When Sr3Sb2O4Te2 in R-3m is calculated with HSE06+D3(BJ), the calculated Eg^dir is 2.306 eV and the hole effective mass (harmonic mean over directions) is 0.267 mₑ.

When Sr3Sb2O8 in #166 (+1% biaxial strain in the (0001) plane) is calculated with evGW@r2SCAN, the calculated Eg^dir is 5.733 eV.

When Cs6OSe2 in #164 is calculated with r2SCAN0, the calculated Eg^dir is 3.763 eV.

We ran HSE06@PBE on double perovskite Ba2CdWO6 in Fm-3m (at 6 GPa) and found that its calculated Eg^dir is 5.091 eV.

We ran hybrid DFT (HSE06) on carbon diselenide in #167 and found that its calculated Eg^dir is 2.985 eV.

When Ti2Pt2S3Se5 in Pm is calculated with hybrid DFT (HSE06), the calculated Eg^dir is 0.525 eV.

We ran DFT (LDA) on tetradymite-type Bi2Te2Se (+3% uniaxial strain along [11-20]) (remark: doubtful: the gap is so narrow that the bands may be crossed or inverted) and found that its calculated Eg^dir is 0.033 eV. In experiments on Bi2Te2Se (R-3m), the band gap is 0.3 eV (n-type).

When Rb2Sb2TeSe3 in P1 is calculated with hybrid DFT (HSE06), the calculated Eg^dir is 2.074 eV.

We ran hybrid DFT (HSE06) on zinc tin diphosphide in #39 and found that its calculated Eg^dir is 1.310 eV. When ZnSnP2 (chalcopyrite, I-42d) is measured, the band gap is 1.66 eV (at Γ).

When CaSiP2O8 in #15 (-1.2% uniaxial strain along [001]) is calculated with DFT-PBEsol, the calculated Eg^dir is 5.818 eV.

When beta-trilithium phosphate in #31 (-3% uniaxial strain along [100]) is calculated with mBEEF (remark: doubtful: the cell isn't fully relaxed), the calculated Eg^dir is 7.444 eV. In experiments on unstrained Li3PO4 (Pnma), the optical gap is 8.16 eV (single crystal, 293 K, optical absorption edge at K = 100 cm-1).

We ran HLE16 on CeNF in #166 (+5.4% shear strain between [1-100] and [0001]) and found that its calculated Eg^dir is 0.658 eV.

When BaAu2SiS3Se in #1 is calculated with hybrid DFT (HSE06), the calculated Eg^dir is 2.265 eV and the median energy of optical excitations is 6.336 eV.

We ran DD-r2SCANH on CCl3F3Si in #12 and found that its calculated Eg^dir is 10.58 eV.

When La2PdAs2 in P63/mmc (+3% biaxial strain in the (0001) plane) is calculated with hybrid DFT (HSE06) (remark: doubtful: the gap is so narrow that the bands may be crossed or inverted), the calculated Eg^dir is 0.835 eV.

When BaSrIn4O8 in #6 (at 4 GPa) is calculated with DD-RSH-CAM, the calculated Eg^dir is 5.072 eV.

When CsBiSSe in R3m (-1.6% biaxial strain in the (0001) plane) is calculated with hybrid DFT (HSE06), the calculated Eg^dir is 2.302 eV, the energy relative to the unstrained structure is 3.598 meV atom⁻¹ and the average in-plane normal stress (+ tensile, − compressive) is -1.141 GPa.

When Tl3SbF6 in #146 is calculated with RS-DDH, the calculated Eg^dir is 5.789 eV.

We ran GAM on ordered Sn0.2Ge0.8Se in #12 (-1% uniaxial strain along [100]) and found that its calculated Eg^dir is 0.304 eV.

We ran AK13 on HgPbSe2 in #115 and found that its calculated Eg^dir is 1.376 eV.

We ran HSE06+D3(BJ) on SnTeS4 in #2 (-1% biaxial strain in the (100) plane) and found that its calculated Eg^dir is 1.454 eV.

When C2As2F12N2Te4 in #14 (at 2 GPa) is calculated with rev-vdW-DF2, the calculated Eg^dir is 1.464 eV.

When InSe in C2/m (+1% uniaxial strain along [100]) is calculated with HSE06+D3, the calculated Eg^dir is 2.022 eV, the energy relative to the unstrained structure is 0.600 meV atom⁻¹ and the uniaxial stress σ (positive in tension) is 0.605 GPa. Experimentally, unstrained InSe (layered) has a smallest direct gap of 1.42 eV (optical).

We ran HSE06+D3 on C7H6ClNO2 in #2 (at 1.5 GPa) and found that its calculated Eg^dir is 4.585 eV.

We ran hybrid DFT (HSE06) on Ba5SnS6 in C2/m and found that its calculated Eg^dir is 2.835 eV.

We ran GW (G0W0@r2SCAN) on AlNbO4 in P21212 (-0.5% biaxial strain in the (100) plane) and found that its calculated Eg^dir is 4.214 eV.

We ran LC-ωPBE on trifluorophosphine in #40 (-1.5% biaxial strain in the (100) plane) and found that its calculated Eg^dir is 13.39 eV.

We ran PBE0 on SrHfSn2O6 in #216 and found that its calculated Eg^dir is 4.828 eV.

When Ti2SiGeO8 in #51 (on the lattice of Sn2SiGeO8) is calculated with hybrid DFT (HSE06), the calculated Eg^dir is 2.640 eV.

We ran LAK on C5H5NO3S in P21/c (at 6 GPa) and found that its calculated Eg^dir is 3.246 eV.

We ran DFT (LDA) on C14H16Cl2N2O6 in #2 (at 2 GPa) and found that its calculated Eg^dir is 1.361 eV.

We ran HSE12 on ScBiSe3 in #11 and found that its calculated Eg^dir is 2.118 eV.